DFT results

- TlLu₃V₄O₁₆ (P-4m2, tetragonal): HSE06 hybrid DFT calculated band gap with spin-orbit coupling 3.70 eV
- K8Mg7RuF24 (Pm-3m): HSE06 hybrid DFT calculated band gap with spin-orbit coupling 4.43 eV
- YIn7O12 (R-3): HSE06 hybrid DFT calculated band gap with spin-orbit coupling 2.97 eV
- BiTeOF7 (P-1): HSE06 hybrid DFT calculated band gap with spin-orbit coupling 5.39 eV, energy above competing phases 19 meV/atom
- Ba₁₈Y₁₁IrMo₆O₅₄ (P-1, triclinic): HSE06 hybrid DFT calculated band gap with spin-orbit coupling 0.61 eV
- PbHfGe4O12 (C2/m): HSE06 hybrid DFT calculated band gap with spin-orbit coupling 2.94 eV
- Mg11InSe4S8 (P1): r2SCANh calculated band gap with spin-orbit coupling 1.30 eV
- Li₂Mg₃BeIn₂Te₈ (C2, monoclinic): HSE06 hybrid DFT calculated band gap with spin-orbit coupling 2.34 eV
- Cu4In3AlSe8 (P1): HSE06 hybrid DFT calculated band gap with spin-orbit coupling 1.04 eV [expt.: CuIn0.75Al0.25Se2 (alloy, I-42d): band gap 1.2 eV (film, optical transmission)]
- Ba₂CaB₂N₄ (R-3m, rhombohedral): HSE06 hybrid DFT calculated band gap with spin-orbit coupling 3.25 eV
- PdHf₁₈Sn₅O₄₈ (C2, monoclinic): B3LYP calculated band gap with spin-orbit coupling 3.74 eV, density 8.69 g/cm³, energy above competing phases 45 meV/atom
- La₈AuGaAl₆O₂₄ (P-1, triclinic): r2SCANh calculated band gap with spin-orbit coupling 2.08 eV, density 6.99 g/cm³, energy above competing phases 90 meV/atom